Calculated properties

crystal  symmetry  system  observed  theory  remark  result
molybdenum ditelluride (MoTe2)  -  nanosheet  -  hybrid DFT (HSE06)  -  calculated band gap Eg 1.68 eV
monoclinic FeBiSc2O6  Cm  +2% biaxial strain in the (001) plane  -  hybrid DFT (HSE06)  -  calculated band gap Eg 3.06 eV
ZrN  P63/mmc  +1% uniaxial strain along [0001], other dimensions held  -  DFT (PBEsol)  -  frequency of the lowest Γ-point optical mode (negative values denote imaginary frequencies) 120.8 cm^-1
orthorhombic calcium hafnate  -  -  -  HSE06@PBE  -  calculated minimum direct energy gap 6.468 eV
cubic sodium hexafluoroantimonate (NaSbF6)  Fm-3m  -0.8% uniaxial strain along [110]  -  PBE0@PBE  -  calculated band gap Eg 8.22 eV
rhombohedral LuRbAsI  R3m  at 4 GPa  -  DFT (PBEsol)  -  volume per atom 29.6 Å^3/atom
monoclinic AlGa5P6  Pm  +3% biaxial strain in the (001) plane, other dimensions held  -  DFT (PBEsol)  -  harmonic mean of the directional hole effective masses 0.212 m₀; strain energy per atom 21.98 meV atom⁻¹; mean in-plane stress (negative in compression) 5.588 GPa
tetragonal VZrSe4  P4/mmm  -  -  DFT (PBEsol)  -  cell parameter a 4.469 angstrom; c 6.347 angstrom; mass density 5.999 g/cm3; avg. NN distance rNN 2.714 angstrom
orthorhombic Hf3PbSe8  Cmmm  +1.5% uniaxial strain along [010], other dimensions held  -  DFT (PBEsol)  -  avg. NN distance rNN 2.624 angstrom; smallest first-neighbour distance of hafnium 2.566 angstrom; distance from Hf to its farthest first-shell neighbor 2.771 angstrom
orthorhombic Hf2GeO6  Immm  -  -  DFT (r2SCAN)  -  formation energy from the elements -2.87 eV per atom
trigonal Ti3SrBa2O9  P-3m1  -  -  TASK  -  calculated minimum direct energy gap 2.704 eV
orthorhombic Pd2As  Cmc2_1  +1.5% biaxial strain in the (001) plane  unstrained Pd2As (Cmc21): volume = 14.98 Å³/atom (diffraction)  SevenNet-0 (machine-learned potential)  -  volume per atom 16.3 Å^3/atom
tetragonal bismuth oxyselenide (Bi2O2Se)  I4/mmm  +3.6% biaxial strain in the (110) plane, other dimensions held  -  DFT (PBEsol)  -  strain energy per atom 25.50 meV atom⁻¹; mean in-plane stress (negative in compression) 5.921 GPa
orthorhombic zirconium monosilicide (ZrSi)  Cmcm  -  volume = 17.49 Å³/atom (diffraction)  DFT-LDA  -  volume per atom 19.7 Å^3/atom
LaSO  Cmce  +1.5% uniaxial strain along [100]  LaSO (Cmce): optical gap = 2.56 eV (the onset of absorption within the sulphur pairs, at an unstated temperature, by diffuse reflectance, on a powder)  r2SCAN0  -  calculated band gap Eg 3.31 eV
trigonal Hf3S2Se3Te  P3m1  +1.2% biaxial strain in the (0001) plane  -  PBE+D3(BJ)  -  strain energy per atom 2.753 meV atom⁻¹; mean in-plane stress (negative in compression) 1.436 GPa
GaB5N3P3  Amm2  at 1 GPa  -  PBE+D3(BJ)  -  distance from P to its farthest first-shell neighbor 1.985 angstrom; volume strain εV -3.265 %
FeSnF4  Cmmm  -  -  revPBE  -  max. atomic spin moment ms 3.696 Bohr magnetons
trigonal Ti3Sr2BaO9  P-3m1  +1.5% biaxial strain in the (0001) plane  -  SevenNet-l3i5 (machine-learned potential)  -  volume per atom 12.8 Å^3/atom
orthorhombic CoPdB  Fmmm  -  -  DFT-LDA  -  DOS within ~0.2 eV of EF 0.904 states/eV per atom; spin polarization ratio near the Fermi energy -46.96 %; max. atomic spin moment ms 0.932 Bohr magnetons
rhombohedral SmLuTe2  R-3m  -  -  DFT (PBEsol)  -  net magnetization 1.52 μ_B/atom
Th2Zn17  R-3m  -  -  MACE-MPA-0 (machine-learned potential)  without LO-TO splitting  highest Γ-point phonon frequency 217 cm^-1
Sn2Si3Ge5  I-4m2  -2.4% biaxial strain in the (001) plane  -  DFT (PBEsol)  -  mean in-plane stress (negative in compression) -3.129 GPa
Na2TaAsO6  R-3  -  -  DFT (PBE)  -  calculated minimum direct energy gap 2.504 eV